compound & space group & case & functional & remark & result & measured \\
\hline
Cu₄Se₃Tl & P4/mmm, No. 123 & - & GGA-PBEsol & - & density of states within about 0.2 eV of the Fermi energy 0.332 states/eV per atom & - \\
Co₃GeRuSi₃ & R3, No. 146 & -0.75% (0001) biaxial strain & PET-OMat-S (machine-learned potential) & - & E(ε) − E(0) 1.466 meV/atom; ⟨σ_∥⟩ (tension positive) -2.660 GPa & - \\
In₆N₈SiZn & Pm, No. 6 & - & MACE-MPA-0+D3(BJ) (machine-learned potential) & without LO-TO splitting & highest optical phonon frequency at Γ 768 cm^-1 & - \\
Ge₂PbSi & R3m, No. 160 & - & DFT-LDA & - & formation energy per atom 0.19 eV atom⁻¹ & - \\
2H-WSe2 & P63/mmc & -1% biaxial strain in the (0001) plane & PBE+D3(BJ) & - & m_e* 0.42 m_0 & - \\
Al₃Cu₂ & P-3m1, No. 164 & - & MACE-MPA-0 (machine-learned potential) & - & formation energy per atom -0.17 eV atom⁻¹ & - \\
Cs₂CuNbSe₄ & Fddd, No. 70 & under 1 GPa pressure & GGA-PBEsol & - & maximum distance from Se to its first-shell neighbors 2.411 Å; relative volume change -5.320 % & - \\
R8 germanium & - & +2.4% (0001) biaxial strain & GGA-PBE & - & calculated VBM–CBM gap 0.00 eV & - \\
AlC₂CuO₆ & R-3, No. 148 & +1.5% (0001) biaxial strain & MACE-MPA-0 (machine-learned potential) & - & lowest Γ-point phonon frequency excluding acoustic modes (imaginary reported as negative) 81.10 cm^-1 & - \\
L12 NbCo3 & Pm-3m & - & DFT-LDA & - & density of states within about 0.2 eV of the Fermi energy 1.074 states/eV per atom; average v_F 2.517 10⁵ m/s & - \\
ZrMo2ReS8 & P3m1 & -2.4% biaxial strain in the (0001) plane & PBE+D3(BJ) & - & density of states within about 0.4 eV of the Fermi energy 0.320 states/eV per atom; E(ε) − E(0) 15.50 meV/atom; ⟨σ_∥⟩ (tension positive) -5.016 GPa & - \\
MoBiBr & P-6m2 & - & PBE+D3(BJ) & - & mass per unit volume 9.274 g/cm3; average nearest-neighbour interatomic distance 2.773 Å; lattice constant a 3.299 Å; cell length c 14.63 Å; mean Bi-site bond distance (CN = 3) 2.885 Å & - \\
alpha′-CoFe & - & -2.4% (001) biaxial strain & PET-OMat-S (machine-learned potential) & - & E(ε) − E(0) 7.557 meV/atom; ⟨σ_∥⟩ (tension positive) -4.294 GPa & - \\
CuRh & Pmma, No. 51 & -2.4% [010] uniaxial strain & MACE-MPA-0 (machine-learned potential) & - & E(ε) − E(0) 4.251 meV/atom; tension-positive uniaxial stress -4.490 GPa & - \\
ordered GaSb₀.₇₅As₀.₂₅ & Amm2, No. 38 & under 1.5 GPa pressure & HSEsol & - & calculated VBM–CBM gap 0.18 eV & GaSb0.75As0.25 (alloy, F-43m) at ambient pressure: band gap 0.68 eV (polycrystal, 300 K, optical) \\
W3MoS4Te4 & Pm & - & r2SCAN+D3(BJ) & - & average volume per atom 22.3 Å³ per atom & - \\
spinel cobalt orthotitanate & Fd-3m, No. 227 & - & PET-OMat-S (machine-learned potential) & - & lowest Γ-point phonon frequency excluding acoustic modes (imaginary reported as negative) 135.2 cm^-1 & - \\
ordered CdSe₀.₅Te₀.₅ & P3m1, No. 156 & - & GGA-PBE & doubtful: it includes the strain energy of another functional's geometry & formation energy per atom -0.48 eV atom⁻¹ & - \\
Al₂Fe₁₅Gd₂ & R-3m, No. 166 & - & PBE+U & - & magnetization M 0.74 Bohr magnetons per atom & - \\
ZrSiO4 & I41/amd & -1.5% biaxial strain in the (100) plane & HSE06@PBE & - & calculated direct band gap 7.137 eV & - \\
HfSiSe & P4/nmm & - & GGA-PBEsol & - & bulk modulus B_0 130 GPa & - \\
ordered W₀.₅Mo₀.₅Se₃ & Amm2, No. 38 & - & RPBE & doubtful: it includes the strain energy of another functional's geometry & formation energy per atom 0.20 eV atom⁻¹ & - \\
Ti5SnN6 & C2/m & - & GGA-PBE & - & bulk modulus B_0 231 GPa & - \\
CGeSiSn & Cm, No. 8 & +0.5% [001] uniaxial strain & PET-MAD-S 1.6 (machine-learned potential) & - & average volume per atom 18.3 Å³ per atom & - \\
AlB₂N₃ & C2/m, No. 12 & under 1 GPa pressure & GGA-PBEsol & - & calculated direct band gap 2.957 eV & - \\
ordered Al₀.₅Ga₀.₅Bi & P-4m2, No. 115 & - & DFT-LDA & doubtful & average v_F 6.156 10⁵ m/s & - \\
HfMoN₂ & P-6m2, No. 187 & - & AM05 & - & density of states within about 0.2 eV of the Fermi energy 0.278 states/eV per atom; average v_F 2.399 10⁵ m/s & - \\
ordered Ta₀.₅Nb₀.₅P & Imm2, No. 44 & +2.25% [010] uniaxial strain, lateral dimensions fixed & GGA-PBE & - & E(ε) − E(0) 8.000 meV/atom; tension-positive uniaxial stress 7.117 GPa & - \\
silica & Pna2₁, No. 33 & +0.8% [001] uniaxial strain & MACE-MPA-0 (machine-learned potential) & - & lowest Γ-point phonon frequency excluding acoustic modes (imaginary reported as negative) 90.56 cm^-1 & - \\
zinc-blende GaAs & F-43m & - & GGA-PBE & without LO-TO splitting & highest optical phonon frequency at Γ 257 cm^-1 & highest zone-centre phonon 267.5 cm⁻¹ (zone-centre TO phonon) \\
MgCd3S2Se2 & Amm2 & -1.2% biaxial strain in the (010) plane & HSE & - & calculated VBM–CBM gap 2.23 eV & - \\
Hf3ZrSe8 & P-1 & - & r2SCAN+D3(BJ) & - & formation energy per atom -1.57 eV atom⁻¹ & - \\